| formula | symmetry | case | functional | remark | result | lab value |
|---|---|---|---|---|---|---|
| Cu2Si | #189 | - | SCAN+rVV10 | - | mean atomic volume 11.8 A^3/atom | - |
| ordered Na0.5Li0.5BeP | #164 | - | PBEsol | - | elastic modulus C13 15.83 GPa; elastic modulus C33 53.68 GPa; elastic modulus C44 24.71 GPa; νH 0.193; longitudinal wave velocity of the polycrystalline aggregate 7.506 km s⁻¹; transverse elastic wave velocity in the polycrystal 4.628 km s⁻¹ | - |
| MgInNO | Pmc21 | - | LDA | - | theoretical Eg 0.54 eV | - |
| GaLi2Pt | #216 | - | rSCAN | - | DOS within ~0.2 eV of EF 0.323 states/eV per atom; Fermi-surface average of vF 9.093 10⁵ m/s | - |
| orthorhombic mercuric oxide | - | under +1.12% shear between [100] and [001] | HSE06+BSE | - | binding energy of the lowest zero-momentum exciton 0.529 eV | - |
| N2SeZr2 | #194 | +0.5% biaxial strain parallel to (0001) | PBEsol | - | theoretical Eg 0.30 eV | - |
| ordered AuInTe0.5Se1.5 | #5 | - | PBEsol | - | theoretical lowest direct band-gap energy E_dir 0.465 eV | - |
| ZnLaRu2Ge2 | P4mm | - | rev-vdW-DF2 | - | DOS within ~0.2 eV of EF 0.438 states/eV per atom | - |
| ordered Rb0.5K0.5Ba0.5Sr0.5I3 | #146 | - | MACE-MPA-0 (machine-learned potential) | - | mean atomic volume 53.2 A^3/atom | - |
| ScAgCr2O8 | I-4m2 | at 2.5 GPa | M06 | - | theoretical Eg 2.73 eV | - |
| Ca6O8Sn | #225 | pressure: 3 GPa | r2SCAN | - | cell length a 9.466 Å; D_calc 3.815 g/cm³; average nearest-neighbor distance ⟨dNN⟩ 2.242 Å; minimum first-shell coordination distance d_min of O 2.100 Å; distance from O to its farthest first-shell neighbor 2.367 Å; relative change in volume ΔV/V0 -2.575 % | - |
| HfZrMoAu | P4mm | - | PBEsol | - | mean atomic volume 18.5 A^3/atom | - |
| Co4AlIn2Ge | Pmmm | +3% biaxial strain in the (001) plane | GAM | - | total magnetic moment per atom 0.34 Bohr magnetons per atom | - |
| Hf3SSeTe4 | #1 | - | r²SCAN+D3(BJ) | - | mean atomic volume 29.0 A^3/atom | - |
| 3R-tantalum disulfide | #160 | +1% biaxial strain parallel to (0001) | HSE06+D3(BJ) | - | mean atomic volume 18.5 A^3/atom | unstrained TaS2 (Fmm2): volume 35.06 Å³/atom (diffraction) |
| AlN3Y2 | #71 | +2.4% biaxial strain parallel to (010) | r²SCAN+D3(BJ)-ATM | - | theoretical lowest direct band-gap energy E_dir 1.550 eV | - |
| Al2In2Sb5Tl | #44 | pressure: 1.5 GPa | rMS-RPBEl | doubtful: the gap is so narrow that the bands may be crossed or inverted | theoretical Eg 0.08 eV | - |
| Al2Cu4ZnZr | #123 | - | PBEsol | - | mean atomic volume 13.8 A^3/atom | - |
| TaNbSe | P4/nmm | - | PET-OMAD-S (machine-learned potential) | doubtful: it includes the strain energy of another functional's geometry | excess enthalpy over a mechanical mixture of P4/nmm Ta2Se and P4/nmm Nb2Se -25.29 meV atom⁻¹ | - |
| ordered Zr0.5Ti1.5N | #74 | pressure: 8 GPa | r2SCAN | - | distance from Zr to its farthest first-shell neighbor 2.209 Å; relative change in volume ΔV/V0 -3.594 % | - |
| zinc diphosphide | #33 | - | PBEsol | - | harmonic mean of the directional hole effective masses 0.385 m_e; G_Hill 44.85 GPa; Hill-averaged Young's modulus 112.8 GPa; maximum zone-centre phonon frequency ω_max of the modelled cell 468.4 cm^-1; νH 0.258; longitudinal wave velocity of the polycrystalline aggregate 6.140 km s⁻¹ | ZnP2 (P21/c): hole mass 4.27 m_e (along a, exciton reflectivity and transmission spectra); ZnP2 (P41212): shear modulus 39.3 GPa (single crystal, ultrasonic velocities) |
| NbW | #227 | -2% [001] uniaxial strain | PBEsol | - | DOS within ~0.2 eV of EF 0.608 states/eV per atom; Fermi-surface average of vF 7.715 10⁵ m/s; E(ε) − E(0) 6.778 meV atom⁻¹; uniaxial normal stress (compression negative) -6.656 GPa | - |
| δ-Al3Ni2 | - | -3% [11-20] uniaxial strain | mBEEF | - | theoretical Eg 0.00 eV | - |
| Ba2BrIO | #12 | at the lattice parameters of Sr2OBrI | r²SCAN+D4 | without LO-TO splitting | highest Γ-point phonon frequency 441 cm^-1 | - |